According to DFT-r2SCAN, Ba₂₄Ge₇O₃₆(CO₄) in #119 has a volume of 17.1 Å³ per atom.
According to DFT-r2SCAN, GaSb-I has a shear modulus of 35 GPa and a Young's modulus of 86 GPa. Experimentally, it has a shear modulus of 34.2 GPa (isotropic average of measured elastic constants) and a Young's modulus of 88 GPa (zincblende, isotropic polycrystal average).
According to DFT-r2SCAN, the (100) face of SrCaPb in #62 has an ionization energy of 2.41 eV.
At the DFT-r2SCAN level, the (221̄) face of Cu₈In₇CrSe₈S₈ in #5 shows a surface energy of 0.48 J/m².
At the DFT-r2SCAN level, ScMn₆Ge₆ in #191 shows a largest atomic moment of 2.42 μB, a magnetisation of 0.00 T, a size of the spin polarisation at Fermi level of 0.00 % and a lead of parallel spins over the best other order of -15 meV per magnetic atom. Experimentally, ScMn6Ge6 (P6/mmm) has an ordered moment of 2.12 μB (for Mn, at 1.5 K, by neutron diffraction, on a powder).
According to DFT-HSE06, wallisite TlPbCuAs₂S₅ has a calculated band gap of 2.00 eV.
According to DFT-r2SCAN, Pt3Au in R-3m has a volume of 15.8 Å³ per atom.
At the DFT-r2SCAN level, K₂SbF₅ in #63 shows a formation energy of -2.83 eV per atom.